First-principles data

radium calcium arsenide (RaCa2As2) (space group #164) by r2SCAN => mean electron mass 0.58 electron masses
Y-Hf-Ru compound YHf4Ru5 (space group #123) by LDA (remark: doubtful: it includes the strain energy of another functional's geometry) => energy of formation -0.7 eV per atom
Nb-V-Mo compound Nb2VMo (space group #225), neutral molybdenum-on-vanadium antisite defect, 32 atoms/cell by r2SCAN => density of states within about 0.4 eV of the Fermi level 1.136 states/eV per atom
Sb2 Te1 Zn1 (space group #160), bromine replacing tellurium, substitution level 1/7 by r2SCAN+D3(BJ) => substitution energy -0.3 eV
Ca3Mg7Ag4 (space group C2/m), Zn substituting for Mg (site 4 of 4), 1 in 21 by MACE-MPA-0 (machine-learned potential) => substitution energy -0.1 eV
C2 Ge2 Si3 (space group #160), arsenic replacing germanium (site 1 of 4), substitution level 1/12 by r2SCAN => density of states within about 0.4 eV of the Fermi level 0.141 states/eV per atom
monoclinic BaIrO3 (space group #12) by SOGGA (remark: doubtful: it includes the strain energy of another functional's geometry) => energy of formation -1.7 eV per atom
zirconium niobium iron phosphide (ZrNb3Fe4P4) (space group #6) by PBEsol => bulk modulus 256 GPa
gold tantalum sulfide (Au3TaS4) (space group #215) by HSE06 => bulk modulus 35 GPa
Pd-Au-Ag compound Pd2Au5Ag (space group #55), neutral palladium vacancy, 32 atoms/cell by PBEsol => density of states within about 0.4 eV of the Fermi level 0.340 states/eV per atom
Cs2SnZn2Te4 (space group C2/m), (010) surface, 6.7 Å film by vdW-DF3-opt1 (remark: doubtful: it includes the strain energy of another functional's geometry) => surface energy 0.4 J/m²
Cs-Rb-Mg-Sn compound CsRbMgSn (space group #38), phosphorus replacing tin (site 1 of 2), substitution level 1/8 by PET-OMat-S (machine-learned potential) => substitution energy -0.4 eV
Co-Cu compound Co5Cu2 (space group #12) by HSE06 (remark: doubtful) => energy of formation -0.1 eV per atom
Ca-Mg-Y compound Ca2Mg6Y (space group #191) by r2SCAN+SOC => calculated band gap 0.0 eV
ordered LiMg0.25Zn0.25Cd0.5As (space group #121) by HSE06 => volume 20 Å³ per atom
Cs-Rb-Hg-Sn compound CsRbHgSn (space group #38), neutral cesium vacancy, 32 atoms/cell by LDA (remark: doubtful) => net spin moment of the cell 0.006 μB, largest spin moment on one atom 0.002 μB
BaMg9Al3 (space group P-1), neutral Al vacancy (next to 2 Al and 8 Mg), 26-atom cell by r2SCAN => density of states within about 0.4 eV of the Fermi level 0.389 states/eV per atom
wurtz-stannite Cu2CdSiS4, rhodium replacing copper, substitution level 1/8 by Hartree-Fock => net spin moment of the cell 2 μB, largest spin moment on one atom 1.614 μB
La3Rh2CuIn3 (space group P-62m), (10-10) surface, 6.5 Å film by HSE06 => density of states within about 0.2 eV of the Fermi level 0.508 states/eV per atom
Ru-Ni-Cu-Al compound RuNiCuAl3 (space group #156), neutral nickel-on-ruthenium antisite defect, 36-atom supercell, referenced to the pure elements by PBEsol => defect formation energy -0.3 eV
Ti-Ru-Al compound Ti3Ru4Al, (100) slab, thickness ≈ 9 Å, indexed as {110} in the underlying cubic cell, Ir substituted for the outermost Al by PBEsol => work function 4.7 eV
Sr-La-Ga compound SrLaGa2 (space group #2), neutral gallium self-interstitial, 32 atoms/cell by r2SCAN => density of states within about 0.4 eV of the Fermi level 0.612 states/eV per atom
magnesium vanadium oxide (Mg2VO3) (space group #71), neutral magnesium vacancy, 48 atoms/cell by PBEsol (remark: doubtful) => net spin moment of the cell 0.204 μB, largest spin moment on one atom 2.023 μB
ordered LaRh2Ga1.5Al0.5 (space group #21), silicon replacing gallium (5-fold site), substitution level 1/9 by r2SCAN+D3(BJ)-ATM => density of states within about 0.4 eV of the Fermi level 0.518 states/eV per atom
Mg-Cu compound MgCu2 (space group #194), manganese replacing magnesium, substitution level 1/12 by PBEsol => density of states within about 0.4 eV of the Fermi level 0.401 states/eV per atom, spin polarisation near the Fermi level -7.88 %, net spin moment of the cell 4.293 μB, largest spin moment on one atom 3.954 μB
barium lutetium oxide (Ba3Lu2O6) (space group #139), (101) slab, 8.4 Å thick film by PBEsol => ionization potential 4.2 eV
lanthanum rhodium germanide (La2Rh3Ge) (space group #194), (10-10) slab, 4.9 Å thick film by HSE06 => density of states within about 0.2 eV of the Fermi level 0.785 states/eV per atom
scandium zirconium phosphide (Sc5ZrP6) (space group #12) by PBEsol => lowest optical phonon at the zone centre (negative if imaginary) 147.4 cm⁻¹
MgYZn4 (space group P6/mmm), Al substituting for Mg, 1 in 6 by r2SCAN => substitution energy 0.1 eV
calcium oxide (CaO3) (space group #41), (010) slab, 9.1 Å thick film by optB88-vdW => ionization potential 4.7 eV
As1 Bi3 Ca8 O2 (space group #38) by SCAN => mean electron mass 0.24 electron masses
magnesium tantalum oxide (MgTa2O6) (space group #136), germanium replacing oxygen (site 1 of 2), substitution level 1/24 by r2SCAN-L => calculated widest gap near the Fermi level 1.893 eV, calculated gap between filled and empty levels 0.595 eV [experimental value: MgTa2O6 (P42/mnm): optical gap = 4.28 eV (at an unstated temperature, from the absorption edge in transmission, on a single crystal)]